Simulation summary

PBEsol predicts that α-HMnO2 (started as Pmc21) (remark: not the ground state) has a calculated band gap of 0.00 eV.
PBE0 predicts that MgCd2ZnS4 (Cm) has a calculated band gap of 3.51 eV.
r2SCAN predicts that cubic KTaO3 (Pm-3m) (started as R3c) has a calculated band gap of 2.58 eV. In experiments on it, the band gap is 3.6 eV (powder, diffuse reflectance absorption spectroscopy).
r2SCAN0 gives rhombohedral LaAlO3 (-2% biaxial strain in the (0001) plane) a calculated band gap of 6.45 eV. In the lab, unstrained LaAlO3 (rhombohedral perovskite, R-3c) shows a band gap of 5.5 eV (single crystal, 300 K, VUV optical absorption).
optB88-vdW predicts that Zr6NiTe2 (P-62m) has a calculated band gap of 0.00 eV.
PBE+D3 gives monoclinic InSe (+0.75% biaxial strain in the (010) plane) (remark: doubtful: it relaxed to a cell whose proportions differ from the given one's by over 8%) a calculated band gap of 1.06 eV. When InSe (phase not stated) is measured, the band gap is 1.27 eV (single crystal, n-type, long-wavelength photoresponse cut-off, photocurrent spectrum cut-off).
rev-vdW-DF2 gives Bi2Te2Se (R3m) a calculated band gap of 0.35 eV. In experiments on Bi2Te2Se (kawazulite, rhombohedral tetradymite-type, R-3m), the band gap is 0.3 eV (single crystal, 295 K, infrared reflectance with Kramers-Kronig analysis).
revPBE+D3(BJ) predicts that low cristobalite (SiO2) (+2.4% biaxial strain in the (001) plane) has a calculated band gap of 5.80 eV. Measurements on unstrained SiO2 (phase not stated) find a band gap of 9.0 eV (300 K).